DFT results

Cd3TeO6 (space group P21/c), +2% biaxial strain in the (001) plane
functional: DFT (PBEsol)
volume: 13 Å³ per atom

ordered Sn0.5Ge0.5 (space group P6_3/mmc, No. 194), 4.5 GPa
functional: DFT (LDA)
volume: 21 Å³ per atom

ZrI4 (space group P-43m, No. 215), (001) biaxial strain, ε = -1%
functional: DFT (LDA)
volume: 41 Å³ per atom

B4AlNAs4 (space group R3m, No. 160)
functional: DFT (PBEsol)
volume: 13 Å³ per atom

FePtPdNi (space group Cmmm, No. 65), (001) biaxial strain, ε = -0.75%
functional: DFT (PBE)
volume: 14 Å³ per atom

Co5Cu (space group P-6m2, No. 187), (0001) biaxial strain, ε = -3%
functional: SevenNet-0 (machine-learned potential)
volume: 11 Å³ per atom

In2Cu (space group Fm-3m)
functional: MS2
volume: 20 Å³ per atom

BaSr2O3 (space group P-3m1, No. 164), ordered P3m1 structure with 17% unlike-atom pairs
functional: DFT (PBEsol)
volume: 18 Å³ per atom

PtGe (space group F-43m, No. 216)
functional: DFT (PBE)
volume: 22 Å³ per atom
measured: PtGe (Pnma): volume = 16.08 Å³/atom (diffraction)

CaAl2Si2 (space group P-3m1, No. 164), (0001) biaxial strain, ε = +3%
functional: DFT (PBE)
volume: 22 Å³ per atom
measured: unstrained CaAl2Si2 (P-3m1): volume = 21.11 Å³/atom (diffraction)

h-ScN (space group P6_3/mmc, No. 194), initial space group P63/mmc
functional: PET-OMat-S+D3(BJ) (machine-learned potential)
volume: 13 Å³ per atom
measured: ScN (Fm-3m): volume = 10.94 Å³/atom (diffraction)

ordered CsIn0.5Al0.5H3 (space group Fm-3m, No. 225)
functional: DFT (PBEsol)
volume: 16 Å³ per atom